Cs2Sb3O(PO4)3 (P-1): theory against experiment

### Volume
| source | value | notes |
|---|---|---|
| r2SCAN meta-GGA | 17.53 Å³/atom | calculated |
| lab | 17.13 Å³/atom | 302 K, diffraction |